Q: What does PBEsol give for B1 PbSe?
A: The Poisson's ratio (Hill average) is 0.263, the longitudinal speed of sound in a polycrystal is 3.362 km/s, the transverse speed of sound in a polycrystal is 1.907 km/s and the elastic Debye temperature is 206.9 K.
Measurements on it find a Poisson's ratio of 0.28, a longitudinal speed of sound of 3220 m/s (NaCl type), a transverse speed of sound of 1750 m/s (300 K, ultrasonic pulse-echo) and a Debye temperature of 141 K (rock-salt).

Q: What does PBEsol give for HfPd2 in I4/mmm?
A: The elastic constant C13 is 135.8 GPa, the elastic constant C33 is 281.7 GPa, the elastic constant C44 is 69.63 GPa and the Poisson's ratio (Hill average) is 0.391.

Task: estimate the PBE result for tetragonal LiCd2P2 in I4/mmm, tetragonal.
Answer: density of states within about 0.2 eV of the Fermi level 0.401 states/eV per atom

Q: What does PET-OMAD-S (machine-learned potential) give for B1 ZnO (at 12 GPa)?
A: The volume is 9.2 Å³ per atom.
As measured, ZnO (P63mc) at ambient pressure has a volume of 11.90 Å³/atom (293 K, diffraction).

Q: What does PBE give for tetragonal TiAgAl2 in P4/mmm, tetragonal?
A: The density of states within about 0.2 eV of the Fermi level is 0.487 states/eV per atom and the mean Fermi velocity is 4.532 10⁵ m/s.

Task: estimate the non-SCC DFTB (tight binding) result for stishovite (SiO2) in P4_2/mnm, tetragonal (-2.4% [110] uniaxial strain).
Answer: volume 7.4 Å³ per atom
Measurements on unstrained SiO2 (P42/mnm) find a volume of 7.79 Å³/atom (diffraction).

Q: What does PBEsol give for hexagonal WC in P-6m2, hexagonal (+1.2% [0001] uniaxial strain)?
A: The resistivity from phonons at 300 K (in the basal plane) is 12.40 μΩ cm, the resistivity from phonons at 300 K (along c) is 9.893 μΩ cm, the electron-phonon coupling constant λ is 0.153 and the electrons' mean free path at 300 K is 26.24 nm.
In experiments on unstrained WC (hexagonal, P-6m2), the resistivity is 20 μΩ cm (293 K). In experiments on unstrained WC (δ-WC, hexagonal, P-6m2), the resistivity is 20 μΩ cm.

Q: What does PBE give for cubic Pb4SeS3 in Pm-3m, cubic (remark: doubtful: it includes the strain energy of another functional's geometry)?
A: The energy of mixing from PbSe and PbS in the Fm-3m structure is 9.310 meV/atom.

Task: estimate the PBEsol result for tetragonal MgZnO2 in P4/mmm, tetragonal ((001) in-plane biaxial strain of +2.4%).
Answer: hole mass (harmonic mean over directions) 0.742 m_e, shear modulus (Hill average) 86.87 GPa, Young's modulus (Hill average) 218.9 GPa, elastic constant C11 253.9 GPa and elastic constant C12 50.47 GPa

Task: estimate the PBEsol result for Ga2NP in R3m.
Answer: bulk modulus 111 GPa

Task: estimate the optB88-vdW result for cubic Cs2PtI6 in Fm-3m, cubic.
Answer: volume 42.2 Å³ per atom
In the lab, it shows a volume of 38.59 Å³/atom (diffraction).

Q: What does PBE give for ZrTi2C3 in I4/mmm?
A: The theoretical band gap is 0.00 eV.